DFT results

| compound | symmetry | case | functional | remark | result | observed |
|---|---|---|---|---|---|---|
| monoclinic Ga$_{4}$In$_{3}$P$_{2}$As$_{5}$ | Cm, #8 | - | LDA | doubtful: the gap is so narrow that the bands may be crossed or inverted | calculated bandgap energy 0.05 eV | - |
| cubic IrNaK$_{2}$H$_{6}$(1 1 0) | Fm$\bar{3}$m, #225 | t$_{film}$ = 11.3 Å | HISS | - | E$_{vac}$ − E$_{CBM}$ 1.69 eV | - |
| tetragonal AlCuLaSi$_{2}$(1 0 0) | I$\bar{4}$m2, #119 | t$_{film}$ = 8.1 Å | PBEsol | doubtful | DOS within ~0.2 eV of E$_{F}$ 0.360 states/eV per atom | - |
| orthorhombic NiFeCo$_{2}$ | Pmm2, #25 | - | BEEF-vdW | - | net magnetic moment μ 1.60 μ_B/atom | - |
| rhombohedral Sn$_{6}$AgCuAu$_{6}$ | R3, #146 | - | r2SCAN+SOC | - | enthalpy of formation -0.04 eV per atom | - |
| trigonal In$_{6}$PAs$_{4}$Sb | P3m1, #156 | substitutional lead on the indium site (PbIn) (site 4 of 6), substituted fraction x = 1/18 | r2SCAN+rVV10 | - | calculated energy gap between occupied and unoccupied states 0.000 eV | - |
| monoclinic In$_{2}$Ba$_{3}$As$_{4}$ | C2/m, #12 | - | HSE06 | - | calculated bandgap energy 0.64 eV | - |
| 2H-MoTe2 | P63/mmc | - | HSE06 | - | calculated largest gap near E$_{F}$ 1.182 eV; calculated energy gap between occupied and unoccupied states 1.182 eV | band gap = 0.85 eV (ionic gate spectroscopy) |
| Hg2Zn3Se3Te2 | Cm | (010) surface, 6.3 Å film | r2SCAN | - | surface energy γ 0.28 J/m2 | - |
| tetragonal PtTa$_{8}$(1 0 0) | I4/mmm, #139 | t$_{film}$ = 14.4 Å | HSE06 | - | DOS within ~0.2 eV of E$_{F}$ 0.676 states/eV per atom | - |
| Sc5ZrRu6 | Immm | - | PBEsol | without LO-TO splitting | highest phonon wavenumber at q = 0 (without LO–TO splitting) 286 1/cm | - |
| monoclinic TaZr$_{2}$S$_{6}$ | C2/m, #12 | sheet, 1 layer thick | vdW-DF-C09 | doubtful: it includes the strain energy of another functional's geometry | enthalpy of formation -1.51 eV per atom | - |
| zinc-blende InP | F$\bar{4}$3m, #216 | substitutional iridium on the indium site (IrIn), substituted fraction x = 1/16 | HSE06 | - | calculated largest gap near E$_{F}$ 0.281 eV; calculated energy gap between occupied and unoccupied states 0.000 eV; max. atomic spin moment m$_{s}$ 0.879 Bohr magnetons | undoped InP (F-43m): band gap = 1.35 eV (300 K) |
| trigonal Hg$_{2}$MgTe$_{3}$ | P3m1, #156 | substitutional selenium on the tellurium site (SeTe) (site 3 of 6), substituted fraction x = 1/18 | HSE06 | doubtful: it includes the strain energy of another functional's geometry | substitutional energy -0.18 eV | - |
| NbNi4 | Imma | (001) surface, 12.2 Å film | r2SCAN+rVV10 | - | DOS within ~0.2 eV of E$_{F}$ 0.751 states/eV per atom | - |
| orthorhombic PtU | Cmcm, #63 | - | PBEsol | doubtful: this method may have relaxed the cell to another structure than the given one | net magnetic moment μ 0.46 μ_B/atom | saturation moment per atom = 0.113 μB (CrB type) |
| tetragonal Zr$_{3}$MgN$_{4}$ | I4/mmm, #139 | - | HISS | - | DOS within ~0.2 eV of E$_{F}$ 0.180 states/eV per atom | - |
| triclinic Ta$_{2}$MnF$_{12}$ | P$\bar{1}$, #2 | sheet, 2 layers thick | HSE06 | - | net magnetic moment μ 0.33 μ_B/atom | - |
| trigonal CoScCs$_{2}$Br$_{6}$ | P$\bar{3}$m1, #164 | neutral interstitial cesium (Cs$_{i}$), 30-atom supercell | r2SCAN | - | largest host-atom relaxation distance 1.149 Å | - |
| rhombohedral Fe$_{6}$ScGe$_{4}$ | R$\bar{3}$m, #166 | substitutional antimony on the germanium site (SbGe) (10-fold site), substituted fraction x = 1/16 | BEEF-vdW | not the ground state; doubtful: it includes the strain energy of another functional's geometry | substitutional energy 0.87 eV | - |
| trigonal RhLiNa$_{2}$H$_{6}$ | P$\bar{3}$m1, #164 | neutral interstitial lithium (Li$_{i}$), 60-atom supercell | r2SCAN | - | calculated largest gap near E$_{F}$ 3.161 eV; calculated energy gap between occupied and unoccupied states 0.000 eV | - |
| orthorhombic Al$_{2}$Ni$_{2}$Co$_{2}$Zr$_{2}$LuY | Pmm2, #25 | - | PBEsol | - | DOS within ~0.4 eV of E$_{F}$ 0.920 states/eV per atom; mixing enthalpy with respect to Pmm2 YZrCoNiAl and Pmm2 LuZrCoNiAl -0.914 meV per atom | - |
| rhombohedral NbZr$_{2}$HfN$_{4}$(11$\bar{2}$0) | R$\bar{3}$m, #166 | t$_{film}$ = 8.0 Å | optB88-vdW | - | work function 3.56 eV | - |
| orthorhombic Ga$_{2}$In$_{2}$PSb$_{3}$ | Amm2, #38 | substitutional germanium on the gallium site (GeGa) (next to 4 Sb), substituted fraction x = 1/8 | r2SCAN | - | substitutional energy 0.96 eV | - |
| Sn3Si5Ge8 | R3m | Sb substituting for Ge (site 5 of 8), 1 in 24 | r2SCAN | - | DOS within ~0.4 eV of E$_{F}$ 0.140 states/eV per atom | - |
| trigonal AgCo$_{2}$Ru | P3m1, #156 | - | mBEEF | - | net magnetic moment μ 0.82 μ_B/atom | - |
| monoclinic In$_{2}$Cd$_{2}$AgNaS$_{6}$ | Pm, #6 | - | r2SCAN | - | enthalpy of formation -0.79 eV per atom | - |
| orthorhombic NiRbCsCl$_{5}$ | Imm2, #44 | - | r2SCAN | - | net magnetic moment μ 0.12 μ_B/atom | - |
| BaAg2SnTe3Se | P1 | - | r2SCAN | - | hole effective mass m$_{h}$* harmonically averaged over directions 0.463 m_0 | - |
| monoclinic AlInTe$_{3}$(0 0 1) | P2$_{1}$/c, #14 | t$_{film}$ = 11.1 Å | r2SCAN+D4 | - | calculated direct gap E$_{g}$,dir 1.234 eV | - |
| monoclinic Sc$_{7}$Y$_{3}$ | C2/m, #12 | - | PBEsol | - | bulk elastic modulus 49 GPa | - |
| orthorhombic TcUC$_{2}$(0 0 1) | Pnma, #62 | t$_{film}$ = 16.4 Å | HSE06 | doubtful: it includes the strain energy of another functional's geometry | surface energy γ 2.87 J/m2 | - |